DFT results

ordered Mg₀.₅Zn₀.₅O in P-4m2; PBEsol0+SOC; calculated minimum direct band gap: 4.305 eV; vs experiment: Mg0.5Zn0.5O (alloy, P63mc): band gap 4.5 eV (film)
Co1 Mn2 Ni3 Sc2 in Fmmm; PBEsol (remark: doubtful: it relaxed to a cell whose proportions differ from the given one's by over 8%); ΔEf: -0.21 eV atom⁻¹
Cd1 Mg1 Se3 Zn1 in Cm; PBEsol; polycrystalline shear wave velocity: 1.961 km s⁻¹; Debye temperature derived from elastic moduli: 223.2 K
Fe1 La2 O6 Zn1 in R-3; CHGNet 0.3.0 (machine-learned potential); mean atomic volume: 12.4 Å³/atom
Ga1 In1 O8 Sb2 in P-1; HSE12s; mean atomic volume: 11.3 Å³/atom
CuCNSe in P63mc, on the lattice of CuCNS; r²SCAN; calculated band gap: 1.78 eV
Bi3 S4 Sb1 Te2 in Cm; rVV10; harmonic average of the effective mass of holes over crystal directions: 0.867 m0; polycrystalline shear modulus in the Voigt-Reuss-Hill approximation: 21.89 GPa; Young's modulus (Voigt–Reuss–Hill average): 55.18 GPa; maximum zone-centre phonon frequency ω_max of the modelled cell: 232.6 cm-1; ν_VRH: 0.261
Cu1 Rh1 Ta6 W4 in I4/mmm; HSE06; mean atomic volume: 16.4 Å³/atom
B3 In2 P2 Sb3 in Imm2; r²SCAN; mean atomic volume: 22.0 Å³/atom
stannite-type copper zinc germanium sulfide, +0.8% strain applied along the [001] axis; HISS; calculated minimum direct band gap: 2.378 eV; E(ε) − E(0): 0.246 meV atom⁻¹; uniaxial stress (+ tensile, − compressive): 0.533 GPa; vs experiment: unstrained Cu2ZnGeS4 (stannite, I-42m): band gap 2.25 eV (300 K, direct)
HfReS2Te2 in P3m1; vdW-DF; average DOS within approximately ±0.2 eV of the Fermi level: 0.568 states/eV per atom
Ga1 Ni6 Ta1 in P-6m2; r²SCAN; mass density: 10.85 g/cm^3; avg. NN distance rNN: 2.495 angstrom; a-axis length: 5.081 angstrom; c-axis lattice parameter: 4.128 angstrom; mean distance between the gallium site and the 12 closest atoms: 2.542 angstrom